1. MgIr6Ga6 in P6/mmm, at 4 GPa: GGA-PBEsol change in volume -1.940 %
2. tetragonal ordered RbCaAs0.5Sb0.5 in #99: GGA-PBEsol elastic constant C33 32.63 GPa, elastic constant C44 6.87 GPa, Poisson's ratio (Hill average) 0.277, longitudinal speed of sound in a polycrystal 3.222 km/s, transverse speed of sound in a polycrystal 1.789 km/s, elastic Debye temperature 178.2 K
3. rhombohedral zinc tin trioxide in #155: rigid-ion Morse (force field) lowest optical phonon at the zone centre (negative if imaginary) 113.9 cm⁻¹
4. RbTl2Bi in Fm-3m: GGA-PBEsol lowest optical phonon at the zone centre (negative if imaginary) 60.08 cm⁻¹
5. wurtzite GaN in P63mc, +2.4% biaxial strain in the (11-20) plane: GGA-PBE theoretical smallest direct gap 1.299 eV; vs experimental value: unstrained GaN (P63mc): band gap 3.34 eV
6. rhombohedral ordered Mg0.4Cd0.2Zn0.4O in #160, +0.75% (10-10) biaxial strain: DFT-LDA volume 12 Å³/atom
7. CdSiAs2 in R3m: GGA-PBEsol volume 24 Å³/atom
8. 24R-carborundum in #160: GGA-PBEsol lattice constant a 3.081 Å, lattice constant c 60.45 Å, density 3.216 g/cm³, mean distance to the nearest neighbour 1.887 Å, shortest distance from Si to another atom 1.886 Å; vs experimental value: a = 3.08, c = 68 Å (27R); SiC (phase not stated): density 3180 kg/m³
9. monoclinic Ga3AsP2O12 in #5, +1.6% (001) biaxial strain, out-of-plane dimension fixed: r²SCAN mean electron effective mass 0.58 m_e
10. monoclinic ordered Sn0.5Ge0.5O2 in #14, -1.6% (001) biaxial strain: HSE06@PBE theoretical band gap 2.9 eV
11. hexagonal yttrium disilicide in #191: PET-OMAD-S (machine-learned potential) (remark: without LO-TO splitting) highest zone-center phonon frequency 421 cm-1
12. Ca2TiVO6 in P-1: r²SCAN largest spin moment on one atom 0.930 μB